First-principles data

Formula & Space group & Case & experimental value & Method & Result \\
\hline
Ba$_2$HF$_3$ & R3m & Se atom occupying a F lattice site (Se$_{F}$) (site 3 of 3), on 1 of 12 sublattice sites & - & DFT-PBEsol & unit-cell parameter a 4.412 Å; lattice constant c 22.38 Å; mean dopant–neighbour distance over the 4 closest atoms 2.937 Å; volume change per atom 6.768 % \\
SrCu$_2$O$_3$ & Cmmm & - & a = 3.93 Å (290 K, powder X-ray diffraction, on the paper's own axes) & DFT-PBEsol & unit-cell parameter a 3.916 Å; lattice constant b 11.46 Å; lattice constant c 3.498 Å; crystal density 5.557 g/cm^3; average nearest-neighbor distance 2.011 Å; shortest interatomic distance 1.889 Å \\
Cu$_3$Sn & P6$_3$/mmc & Pb atom occupying a Sn lattice site (Pb$_{Sn}$), 25% Pb doping & - & DFT-r2SCAN & unit-cell parameter a 5.590 Å; lattice constant c 4.250 Å; mean dopant–neighbour distance over the 12 closest atoms 2.791 Å; volume change per atom 2.071 % \\
tungsten disulfide & P6$_3$/mmc & I atom occupying a S lattice site (I$_{S}$), on 1 of 16 sublattice sites & - & PBE+D3(BJ) & unit-cell parameter a 3.165 Å; lattice constant c 12.44 Å; mean dopant–neighbour distance over the 3 closest atoms 2.790 Å; volume change per atom 3.178 % \\
wurtzite cadmium sulfide & - & - & a = 4.14, c = 6.71 Å (hexagonal), density = 4.82 g/cm³ (hexagonal, 298 K) & DFT-PBE & unit-cell parameter a 4.200 Å; lattice constant c 6.835 Å; crystal density 4.594 g/cm^3; average nearest-neighbor distance 2.568 Å; average distance from Cd to its 4 nearest neighbors 2.569 Å \\
B-niobium pentoxide & C2/c & P atom occupying an O lattice site (P$_{O}$) (next to 1 Nb), on 1 of 20 sublattice sites & - & DFT-PBE & unit-cell parameter a 12.80 Å; lattice constant b 5.021 Å; lattice constant c 5.807 Å; average distance from the dopant site to its nearest neighbor 1.665 Å; volume change per atom 4.028 % \\
LiAsSe$_2$ & C2/m & P atom occupying an As lattice site (P$_{As}$), on 1 of 8 sublattice sites & - & DFT-PBEsol & unit-cell parameter a 7.620 Å; lattice constant b 7.668 Å; lattice constant c 5.580 Å; mean dopant–neighbour distance over the 3 closest atoms 2.351 Å; volume change per atom -0.531 % \\
Co$_2$HfSi$_2$ & I4/mmm & biaxially strained by -1.5% in the ordered crystal's own (001) plane & - & DFT-PBE & unit-cell parameter a 3.680 Å; lattice constant c 9.700 Å \\
In6AsSb5 & P3m1 & Sn substituting for Sb (site 4 of 5), 20% Sn & - & DFT-r2SCAN & unit-cell parameter a 4.576 Å; lattice constant c 22.58 Å; mean dopant–neighbour distance over the 4 closest atoms 2.839 Å; volume change per atom 0.030 % \\
W$_2$MoSi$_6$ & Immm & Ge atom occupying a Si lattice site (Ge$_{Si}$) (next to 1 Mo, 5 Si and 4 W), on 1 of 18 sublattice sites & - & DFT-PBE & unit-cell parameter a 3.231 Å; lattice constant b 7.885 Å; lattice constant c 9.693 Å; mean dopant–neighbour distance over the 10 closest atoms 2.657 Å; volume change per atom 0.711 % \\
Zn$_2$BVAs$_4$ & I$\bar{4}$ & Ge atom occupying a B lattice site (Ge$_{B}$), on 1 of 4 sublattice sites & - & DFT-PBEsol & unit-cell parameter a 5.412 Å; lattice constant c 10.94 Å; mean dopant–neighbour distance over the 4 closest atoms 2.436 Å; volume change per atom 3.051 % \\
Al$_6$PAs$_5$ & Cm & - & - & DFT (LDA) & unit-cell parameter a 20.60 Å; lattice constant b 3.969 Å; lattice constant c 6.875 Å \\
MnP-type PdGe & Pnma & - & a = 5.8, b = 3.5 Å (powder, X-ray diffraction, on the paper's own axes) & DFT-PBEsol & unit-cell parameter a 5.765 Å; lattice constant b 3.527 Å; lattice constant c 6.222 Å; crystal density 9.399 g/cm^3; average nearest-neighbor distance 2.487 Å; average distance from Ge to its 8 nearest neighbors 2.657 Å \\
ordered PbS$_{0.875}$Se$_{0.125}$ & P2/m & - & - & DFT-r2SCAN & unit-cell parameter a 7.350 Å; lattice constant b 4.243 Å; lattice constant c 14.07 Å; conventional-cell β 100.0 ° \\
PtTe & R$\bar{3}$m & - & a = 3.963, c = 19.98 Å (diffraction) & PBE+D3(BJ) & unit-cell parameter a 3.968 Å; lattice constant c 19.64 Å; crystal density 12.01 g/cm^3; average nearest-neighbor distance 2.605 Å; mean interlayer spacing ⟨d⟩ 6.546 Å \\
La$_2$Al$_2$I & P6$_3$/mmc & S atom occupying an I lattice site (S$_{I}$), 12.5% S doping & - & DFT-r2SCAN & unit-cell parameter a 4.396 Å; lattice constant c 17.52 Å; mean dopant–neighbour distance over the 6 closest atoms 3.199 Å; volume change per atom -1.638 % \\